DFT results

With r2SCAN, we obtain for a selenium atom occupying a sulfur lattice site (Se(S)) (4-fold site) in TiVS₃ (space group P2₁/m, monoclinic) (substitution level 1/18) a unit cell dimension a of 6.048 angstrom, a b-axis lattice constant of 3.330 angstrom, a lattice constant c of 8.565 angstrom, an average nearest-neighbor distance at the 4-coordinate dopant site of 2.530 angstrom and a relative change in volume per atom of 0.701 %. With HSE06, we obtain for Hf₃Cu₄Si₂ (space group P-62m, hexagonal) a N(E) within ~0.4 eV of EF of 0.244 states/eV per atom. With OFR2, we obtain for a silver atom occupying a nickel lattice site (Ag(Ni)) (next to 6 Al and 7 Ni) in Ni₅Al₃ (space group Cmmm, orthorhombic) (substitution level 1/20) a N(E) within ~0.4 eV of EF of 0.474 states/eV per atom. Calculations on a titanium atom occupying a zirconium lattice site (Ti(Zr)) (3-fold site) in Zr₃AlC₂ MAX phase (substitution level 1/24) with optB88-vdW yield a N(E) within ~0.4 eV of EF of 0.311 states/eV per atom. With HSE12s, we obtain for a tantalum atom occupying a vanadium lattice site (Ta(V)) in wakefieldite (yttrium vanadate) (16.7% Ta-doped) a theoretical largest spacing between adjacent energy levels near the Fermi level of 4.956 eV and a theoretical energy gap between occupied and unoccupied states of 4.956 eV. In the lab, undoped YVO4 (I41/amd) shows an optical gap of 4.0 eV (approximate absorption edge). With PBEsol, we obtain for Li₃PS₃O (space group Cm, monoclinic) a polycrystalline transverse sound velocity of 2.858 km s⁻¹ and an elastic Debye temperature θD of 371.5 K. With PET-OMAD-S (machine-learned potential), we obtain for AgNbSe₃ (space group Cmcm, orthorhombic) a lowest optical-branch frequency at the BZ center (negative for an imaginary mode) of 18.14 cm⁻¹. With PBEsol, we obtain for a manganese atom occupying a cadmium lattice site (Mn(Cd)) in stannite-type Cu₂CdGeTe₄ (substitution level 1/5) (remark: doubtful: the moment doesn't fit the electron count, so bands are partly filled on this k-mesh) a net magnetic moment of the simulation cell (spin only) of 4.478 μ_B and a maximum atom-resolved spin moment of 4.118 μ_B. Calculations on a neutral zinc-on-germanium antisite defect (Zn(Ge)) in ZnInGeN₃ (space group P2₁, monoclinic) (supercell of 36 atoms) with r²SCAN+D3(BJ) (remark: doubtful: the moment doesn't fit the electron count, so bands are partly filled on this k-mesh) yield a theoretical largest spacing between adjacent energy levels near the Fermi level of 0.831 eV and a theoretical energy gap between occupied and unoccupied states of 0.000 eV. With r2SCAN, we obtain for a neutral Hf-on-In antisite in Hf4ZnInN2 (space group P-6m2) (32-atom cell, from the pure elements) a formation energy E_f of 0.90 eV. Calculations on ordered In₀.₂₅Ga₀.₂₅Al₀.₅P₀.₅As₀.₅ (space group Cm, monoclinic) with PBEsol yield an average volume per atom of 22.7 Å^3/atom. With r²SCAN+rVV10, we obtain for silver gallium ditelluride (space group P2₁/c, monoclinic) an average volume per atom of 29.4 Å^3/atom. Measurements on AgGaTe2 (I-42d) find a volume of 29.51 Å³/atom (diffraction). Calculations on W₈Mo (space group I4/mmm, tetragonal) with r2SCAN yield an average volume per atom of 15.9 Å^3/atom. With r2SCAN, we obtain for KCrSeTe (space group R3m) a maximum atom-resolved spin moment of 3.241 μ_B. Calculations on Hf2ZrTiSe8 (space group C2/m) with PET-OMat-S (machine-learned potential) (remark: doubtful: it includes the strain energy of another functional's geometry) yield a mixing energy relative to Hf₃TiSe₈ and Zr₃TiSe₈ in the R-3m structure of 0.108 meV atom⁻¹. Calculations on TiNbGaC (space group P-6m2) with PET-OMAD-S (machine-learned potential) yield a K0 of 151 GPa.